trigonal Al2InP3 in #156 (at 8 GPa) was studied in GW (G0W0 from LDA), where its calculated lowest direct bandgap equals 2.796 eV.
As measured, OsSi (P213) has a volume of 13.22 Å³/atom (diffraction). Within DFT-LDA, CsCl-type OsSi is found to have a V/N of 12.6 A^3/atom.
Within GGA-PBE, rocksalt TiN (-4.5% biaxial strain in the (001) plane) (remark: without LO-TO splitting) is found to have a highest Γ-point phonon frequency of 652 1/cm.
monoclinic Ni3GeSi2 in #6 was studied in GGA-PBEsol, where its V/N equals 11.8 A^3/atom.
tetragonal Zr4Hf3C2N5 in #107 (+0.8% biaxial strain in the (001) plane) was studied in GGA-PBEsol, where its a equals 3.249 Å, its length of lattice vector c equals 31.89 Å, its mass density equals 9.812 g/cc, its ⟨d_NN⟩ equals 2.256 Å, its minimum first-shell coordination distance d_min of C equals 2.210 Å and its first-shell C bond distance (max.) equals 2.340 Å.
In experiments on Ti (P63/mmc), the volume is 17.64 Å³/atom (diffraction). Within DFT-LDA, cubic Ti in #225 is found to have a V/N of 16.1 A^3/atom.
NiAl2 in P-3m1 (+1% biaxial strain in the (0001) plane) was studied in AM05, where its electronic density of states near the Fermi level (within about 0.2 eV) equals 0.427 states/eV per atom.
Within r²SCAN, spinel In2ZnO4 in #227 is found to have a heat of formation of -1.76 eV per atom.
trigonal ordered Si0.5Sn0.5 in #156 was studied in GGA-PBE, where its calculated E_g equals 0.00 eV.
In experiments on CuTe (orthorhombic, Pmmn), the density is 7.09 g/cm³ (298 K). cubic CuTe in #216 was studied in r²SCAN, where its mass density equals 6.374 g/cc, its ⟨d_NN⟩ equals 2.529 Å, its a equals 5.840 Å and its mean distance d_avg of the 4 nearest atoms from the Te site equals 2.529 Å.
cubic AlFe2W in #225 was studied in r²SCAN (remark: not the ground state), where its V/N equals 12.2 A^3/atom.
Ni4N in Pm-3m (+1% biaxial strain in the (110) plane) was studied in DFT-LDA, where its net magnetization equals 0.22 μB/atom.
trigonal In2S2Se in #164 was studied in SevenNet-l3i5 (machine-learned potential) (remark: doubtful: it includes the strain energy of another functional's geometry), where its heat of formation equals -0.35 eV per atom.
Within DFT-LDA, trigonal Al6PAs2Sb3 in #156 is found to have a direction-averaged hole mass m_h (harmonic mean) of 0.261 m_e.
monoclinic SnSi2O6 in #5 was studied in GGA-PBE, where its V/N equals 14.9 A^3/atom.
tetragonal Zr2SrBaO6 in #123 (+2.4% biaxial strain in the (001) plane) was studied in PET-OMat-S+D3(BJ) (machine-learned potential), where its strain energy E_s equals 17.04 meV per atom and its average in-plane stress (tensile positive) equals 7.398 GPa.
monoclinic Sn4Cu3Au in #10 (+1.5% uniaxial strain along [100]) was studied in GGA-PBEsol, where its V/N equals 19.5 A^3/atom.
rhombohedral LiNaSb2F12 in #166 was studied in GGA-PBEsol, where its V/N equals 16.7 A^3/atom.
BaSrHf2O6 in P4/mmm was studied in revTPSS (remark: doubtful), where its direction-averaged hole mass m_h (harmonic mean) equals 1.204 m_e.
rhombohedral ScLiF4 in #166 was studied in DFT-LDA, where its V/N equals 10.4 A^3/atom.
Experiment gives ZnSiO3 (C2/c) a volume of 11.05 Å³/atom (diffraction). Within SevenNet-0 (machine-learned potential), orthorhombic ZnSiO3 in #72 (remark: doubtful) is found to have a V/N of 14.4 A^3/atom.
In experiments on ZnSe2O5 (Pbcn), the formation enthalpy is -888.3 kJ/mol (single crystal, 298.15 K, solution calorimetry). orthorhombic ZnSe2O5 in #60 was studied in GGA-PBE (remark: doubtful: it includes the strain energy of another functional's geometry), where its heat of formation equals -0.93 eV per atom.
Within GGA-PBEsol, cubic CrSi2 in #225 is found to have a net magnetization of 0.86 μB/atom.
Within rev-vdW-DF2, H in Cmmm (+1.5% shear strain between [010] and [100]) is found to have a strain energy E_s of 0.028 meV per atom and a tangential stress of 0.022 GPa.
alpha-KBH4 in #216 (+2% uniaxial strain along [110], other dimensions held) was studied in WC (remark: doubtful), where its average electron effective mass equals 0.66 m_e.
fluorite-type CoSi2 in #225 (-3% biaxial strain in the (001) plane) was studied in GFN1-xTB (tight binding), where its strain energy E_s equals 10.40 meV per atom and its average in-plane stress (tensile positive) equals -4.111 GPa.
rhombohedral Nb2LiNaO6 in #146 was studied in GGA-PBE, where its mass density equals 4.191 g/cc, its ⟨d_NN⟩ equals 1.971 Å, its a equals 5.323 Å, its length of lattice vector c equals 15.10 Å and its mean distance d_avg of the 6 nearest atoms from the Na site equals 2.392 Å.
orthorhombic Al3Mg in #65 (+3% biaxial strain in the (001) plane) was studied in GGA-PBEsol, where its first-shell Mg bond distance (max.) equals 2.995 Å and its perpendicular strain ε_⊥ along the (001) normal equals -3.448 %.
Within PET-OMat-S (machine-learned potential), tetragonal Al2NiRh in #123 is found to have a frequency of the lowest Γ-point optical mode (negative values denote imaginary frequencies) of 123.8 1/cm.
Within GGA-PBEsol, tetragonal Zn2CdS2Se in #119 (+2% uniaxial strain along [100], other dimensions held) is found to have a ⟨d_NN⟩ of 2.403 Å, a minimum first-shell coordination distance d_min of Zn of 2.355 Å and a first-shell Zn bond distance (max.) of 2.455 Å.
B32 InLi was studied in GGA-PBE (remark: without LO-TO splitting), where its highest Γ-point phonon frequency equals 266 1/cm.
Within GGA-PBEsol, FePSe3 in R-3 (-0.5% biaxial strain in the (0001) plane) (remark: doubtful) is found to have an electronic density of states near the Fermi level (within about 0.2 eV) of 0.569 states/eV per atom.